Computed values

* VAg$_{8}$ in #139, moments aligned ferromagnetically: DFT-PBEsol volume 16.6 Å³/atom
* V$_{3}$Rh$_{3}$Co$_{2}$ in #71, 4 GPa: PET-OMat-S (machine-learned potential) volume 12.6 Å³/atom
* 2Ha-TaSe$_{2}$, -2% uniaxial strain parallel to [11-20]: rVV10 volume 22.8 Å³/atom [measured: unstrained TaSe2 (P63/mmc): volume = 21.58 Å³/atom (diffraction)]
* Pt$_{7}$Ni$_{5}$ in #25: DFT-r2SCAN (remark: doubtful) volume 13.7 Å³/atom
* IrGe in #62: DFT-PBEsol volume 15.4 Å³/atom [measured: volume = 15.37 Å³/atom (diffraction)]
* ordered Zn$_{4}$Al$_{0.5}$Ga$_{0.5}$ in #12, -0.5% (001) biaxial strain: r²SCAN+D4 volume 14.5 Å³/atom
* ordered Cu$_{5}$Al$_{0.5}$In$_{0.5}$ in #189, -2% (0001) biaxial strain: DFT-PBEsol volume 12.0 Å³/atom
* SrHfO$_{3}$ in #63: DFT-r2SCAN volume 20.9 Å³/atom
* C$_{7}$H$_{8}$N$_{4}$S in #4, 1 GPa: r²SCAN+D3(BJ) volume 9.3 Å³/atom [measured: C7H8N4S (P21) at ambient pressure: volume = 10.49 Å³/atom (296 K, diffraction)]
* Cs$_{2}$AgRhCl$_{6}$ in #225: DFT-r2SCAN volume 26.4 Å³/atom
* 3R graphite (C), -0.75% uniaxial strain parallel to [11-20]: DFT (LDA) volume 8.3 Å³/atom [measured: unstrained C (R-3m): volume = 8.74 Å³/atom (diffraction)]
* half-Heusler ErNiSb: DFT-PBEsol volume 20.4 Å³/atom [measured: volume = 20.55 Å³/atom (diffraction)]
* V$_{2}$MoGe$_{2}$ in #127: DFT-HSE06 volume 14.1 Å³/atom
* ordered CdS$_{0.2}$Te$_{0.8}$ in #166: MACE-MPA-0 (machine-learned potential) volume 27.3 Å³/atom
* Cu2ZnSnO4 in P1: DFT-HSE06 volume 12.6 Å³/atom
* HfTa$_{2}$NbC$_{3}$ in #160: DFT-r2SCAN volume 12.8 Å³/atom
* Ti$_{2}$NbCoSi$_{4}$ in #47: MACE-MPA-0 (machine-learned potential) (remark: doubtful: it relaxed to a cell whose proportions differ from the given one's by over 8%) volume 14.3 Å³/atom
* BeCd$_{3}$S$_{2}$Se$_{2}$ in #160: PET-OMat-S (machine-learned potential) volume 24.8 Å³/atom
* InAsS$_{4}$ in #82: PET-OMat-S (machine-learned potential) volume 28.1 Å³/atom
* V$_{5}$RhZn$_{2}$ in #115: DFT-r2SCAN volume 13.3 Å³/atom
* C$_{10}$H$_{14}$O$_{4}$Pt in #2, 2 GPa: r²SCAN+D3(BJ) volume 8.2 Å³/atom [measured: C10H14O4Pt (P-1) at ambient pressure: volume = 9.54 Å³/atom (200 K, diffraction)]
* K2TaAlO6 in P4/mmm, P4/mmm order with 33% unlike pairs: MACE-MPA-0 (machine-learned potential) volume 12.6 Å³/atom
* VGaO$_{3}$ in #194: DFT-PBEsol volume 10.3 Å³/atom
* In$_{3}$GaO in #221: DFT-PBEsol volume 21.2 Å³/atom